First-principles data

## Ni2PtCoN (space group P4/mmm)
DFT-LDA results
remark: not the ground state
calculated VBM–CBM gap: 0.00 eV

## ZnMg2O3 (space group Immm)
MS-PBEl results
calculated VBM–CBM gap: 1.58 eV

## SnAlCuTe4 (space group I-4)
HSE06 hybrid DFT results
calculated VBM–CBM gap: 0.97 eV

## Ba2AgCuS4 (space group P4/mmm)
HSE06 hybrid DFT results
calculated VBM–CBM gap: 0.00 eV

## ordered GeSe0.5Te0.5 (space group R3m), uniaxially strained by -1.5% along [1-100]
r2SCAN0 results
calculated VBM–CBM gap: 0.84 eV

## Na2PbGeTe2Se2 (space group Fmm2)
B1WC results
calculated VBM–CBM gap: 1.69 eV

## SnZrHf2Se8 (space group P3m1)
M08-SO results
calculated VBM–CBM gap: 2.93 eV

## TiSe (space group P6_3/mmc), uniaxially strained by -0.5% along [0001]
HSE06 hybrid DFT results
calculated VBM–CBM gap: 0.00 eV

## Ga5InP6 (space group P-4m2), same cell size and shape as InGa5As6
HSEsol results
calculated VBM–CBM gap: 1.38 eV

## SnTe2 (space group P63/mmc)
r2SCAN+rVV10 results
calculated VBM–CBM gap: 0.00 eV

## Ga2Nb6C (space group P4/mmm)
HSE06 hybrid DFT results
calculated VBM–CBM gap: 0.00 eV

## ordered Ga2S2Te0.5Se0.5 (space group Imm2)
HSE06 hybrid DFT results
calculated VBM–CBM gap: 3.05 eV

## ordered PbS0.6Se0.4 (space group R-3m), [0001] axis strained by -4.5%, remaining dimensions unchanged
HSE06 hybrid DFT results
calculated VBM–CBM gap: 0.32 eV

## ZnO, [0001]–[11-20] shear strain: +1.5%
DD-PBE0 results
calculated VBM–CBM gap: 2.41 eV
experiment: unstrained ZnO (P63mc): band gap = 3.4 eV

## PdAg (space group Pm-3m)
sX-LDA results
calculated VBM–CBM gap: 0.00 eV

## Mo3NbTa (space group I4mm)
DFT-LDA results
calculated VBM–CBM gap: 0.00 eV

## Cd4PbSe5 (space group Imm2), [100]–[010] shear strain: +3.6%
DD-RSH-CAM+SOC results
calculated VBM–CBM gap: 2.13 eV

## AlAgNi (space group Cmcm), same cell size and shape as NiCuAl
r2SCAN meta-GGA results
calculated VBM–CBM gap: 0.00 eV

## InTlCaBr3Cl (space group Cm)
r2SCAN meta-GGA results
calculated VBM–CBM gap: 3.34 eV

## GaTl2La3 (space group P-3m1)
HSE03 results
calculated VBM–CBM gap: 0.00 eV

## RhSrLiF6 (space group P312)
HSE06 hybrid DFT results
calculated VBM–CBM gap: 4.72 eV

## TaNbN2 (space group P-6)
MS0 results
calculated VBM–CBM gap: 0.00 eV

## Be2SnGeAs4 (space group I-4), -1% biaxial strain in the (001) plane
HSE06 hybrid DFT results
calculated VBM–CBM gap: 1.25 eV

## CsRbO2Cl (space group Cm)
HSEsol+SOC results
calculated VBM–CBM gap: 0.00 eV